Simulation summary

crystal, symmetry, case, method, remark, average volume per atom [A^3/atom], observed
Rb₄AuBr₃, Cmmm, -, vdW-DF-cx, -, 41, -
WMo₂S₂Se₄, Cm, under uniaxial strain of +2.4% in the [010] direction, rVV10, -, 21, -
Cs₃KH₄, Pm3̄m, -, PET-OMAD-S (machine-learned potential), -, 29, -
CaSrF₂, C2/m, -, r2SCAN+SOC, -, 22, -
MgY₂In, Fm3̄m, -, PET-OMAD-S (machine-learned potential), -, 26, -
ScInTeS₅, P1, -, DFT-PBEsol, -, 27, -
Heusler TiRu₂Ga, Fm3̄m, -, HISS, -, 14, -
CsRbS, P4₂/mmc, -, DFT-r2SCAN, -, 43, -
Pd₇Al, Fm3̄m, -, PET-OMat-S (machine-learned potential), -, 15, -
HfPt₅, Cmmm, -, DFT-HSE06, -, 16, -
HfNbBN, R3m, -, DFT-r2SCAN, -, 12, -
BaCa3Ge8, R32, -, DFT-HSE06, -, 25, -
wolframite-type GaNbO₄, -, -, r2SCAN+rVV10, -, 11, GaNbO4 (C2): volume = 12.59 Å³/atom (diffraction)
HfSe₂, P2₁/c, -, MACE-MPA-0 (machine-learned potential), -, 23, -
VTiCN, R3m, 7.5 GPa, DFT-PBEsol, -, 9, -
L12 CrPd3, Pm-3m, -, HSEsol, not the ground state, 14, -
Cd₃STe₂, Imm2, under biaxial strain of -1% in the (001) plane, PET-OMAD-S+D3(BJ) (machine-learned potential), -, 30, -
Ge₃Si, R3m, under biaxial strain of +2% in the (0001) plane, MACE-MPA-0 (machine-learned potential), -, 23, -
LaMoN₃, Pmc2₁, -, DFT-HSE06, -, 14, -
B2 CoAl, Pm3̄m, -, rSCAN, -, 11, -
1T-TiS₂, -, -, GFN1-xTB (tight binding), doubtful: it relaxed to a cell whose proportions differ from the given one's by over 8%, 17, volume = 18.96 Å³/atom (diffraction)
Ga₂AsSb, P3m1, under uniaxial strain of +2.4% in the [112̄0] direction, DFT-PBEsol, -, 26, -
Ta5In3, Cmmm, -, DFT-HSE06, -, 19, -
BaSr₂CaSe₂S₂, P2/m, -, DFT-PBEsol, -, 29, -
Rb₂GeF₄Br₂, I4/mmm, under biaxial strain of +0.75% in the (100) plane, DFT-PBEsol, -, 25, -
Sc₂NiAs, Amm2, -, AM05, -, 17, -
ZrMoSe₂Te₂, P3m1, -, r2SCAN+rVV10, -, 25, -
ZnIn4N4S, R3m, +1% biaxial strain in the (0001) plane, r2SCAN+SOC, -, 17, -
Ga₂AlBP₄, P3m1, -, DFT-PBEsol, -, 18, -
Sc2Se3, R-3, -, DFT-r2SCAN, -, 25, -
GaAlInB2N5, Cm, -, PET-OMat-S (machine-learned potential), -, 10, -
Y₃C₂, R3̄m, -, r2SCAN+rVV10, -, 21, -